Calculated properties

crystal & space group & case & functional & remark & result & observed \\
\hline
Hf4S2Se3Te3 & P3m1 & Nb substituting for Hf (site 3 of 4), 1 in 12 & PBE & doubtful & DOS within ~0.4 eV of E_F 0.219 states/eV per atom & - \\
Ti2HfCN2 & I4/mmm, no. 139 & Se_C defect, 1 in 5 & r2SCAN & - & lattice parameter a 3.202 Å; lattice parameter c 13.11 Å; mean distance between the dopant and its 6 nearest neighbours 2.468 Å; ΔV/V (per-atom volumes) 5.929 % & - \\
Ge2SeS3 & P1 & - & r2SCAN & doubtful: it includes the strain energy of another functional's geometry & formation energy per atom -0.39 eV atom⁻¹ & - \\
wurtzite AlN & P63mc, no. 186 & - & PBEsol & - & lattice parameter a 3.114 Å; lattice parameter c 4.983 Å; density 3.253 g/cm³; average nearest-neighbor distance 1.891 Å; average distance between Al and its 4 nearest neighbours 1.894 Å & a = 3.111, c = 4.978 Å, density 3230 kg/m³, or 3.23 g/cm³ (wurtzite, 300 K) \\
TaRe & Cmmm, no. 65 & Hf_Ta defect, 1 in 16 & PBEsol & doubtful: it includes the strain energy of another functional's geometry & substitutional energy 0.05 eV & - \\
In2GaSeS3 & P3m1, no. 156 & - & r²SCAN+D3(BJ) & - & volume per atom 24.7 Å^3/atom & - \\
fcc Pt & - & - & PBE & - & volume per atom 15.6 Å^3/atom & volume 15.09 Å³/atom (diffraction) \\
InAl2N3 & Cmc21 & (110) surface, 14.7 Å film & r2SCAN & - & electron affinity (EA) 3.43 eV & - \\
CuCo2S4 & I41/amd, no. 141 & Ga_Cu defect, 1 in 4 & rev-vdW-DF2 & - & DOS within ~0.4 eV of E_F 0.320 states/eV per atom & - \\
RuCo3Si4 & R3, no. 146 & Al_Si defect (next to 6 Co, 1 Ru and 6 Si), 25% Al & LAK & - & DOS within ~0.4 eV of E_F 0.198 states/eV per atom; spin polarization near E_F 3.95 %; total spin magnetic moment of the cell 2.059 Bohr magnetons; maximum atom-resolved spin moment 0.828 Bohr magnetons & - \\
WMo & Cmmm, no. 65 & (0 1 0) face, 8.9 Å film & WC & - & DOS within ~0.2 eV of E_F 0.768 states/eV per atom & - \\
ZnSn2O5 & Cmcm & (001) surface, 15.6 Å film & HSE06@PBE & - & calculated lowest direct band-gap energy E_dir 2.307 eV & - \\